{"compound": "TiVO4", "space_group": "Cmmm", "system": "+3% biaxial strain in the (001) plane, other dimensions held", "method": "LDA", "magnetic moment [μB per atom]": 0.2}
{"compound": "β-silicon nitride", "system": "-2.4% uniaxial strain along [1-100]", "method": "PET-OMat-S (machine-learned potential)", "energy relative to the unstrained cell [meV/atom]": 6.086, "uniaxial stress, positive in tension [GPa]": -7.430}
{"compound": "HfZrCSe", "space_group": "R3m", "system": "+2.4% biaxial strain in the (0001) plane, other dimensions held", "method": "PBEsol", "energy relative to the unstrained cell [meV/atom]": 20.73, "mean in-plane stress, positive in tension [GPa]": 8.385}
{"compound": "NaLuTi2O6", "space_group": "Amm2", "method": "r2SCAN", "formation energy [eV per atom]": -3.2}
{"compound": "In2O3", "space_group": "Pnma", "method": "rSCAN", "theoretical smallest direct gap [eV]": 0.893, "lab value": "In2O3 (cubic bixbyite, Ia-3): band gap = 2.7 eV (single crystal, photoemission)"}
{"compound": "ZrTiPb2", "space_group": "Pmma", "method": "PET-OMat-S (machine-learned potential)", "volume [Å³ per atom]": 23}
{"compound": "Co9FeMn2", "space_group": "P4/mmm", "method": "SevenNet-0 (machine-learned potential)", "remark": "without LO-TO splitting", "highest zone-center phonon [cm⁻¹]": 225}
{"compound": "AgRb5Te3", "space_group": "P-62m", "method": "PBEsol", "remark": "doubtful", "hole mass (harmonic mean over directions) [m_e]": 2.608}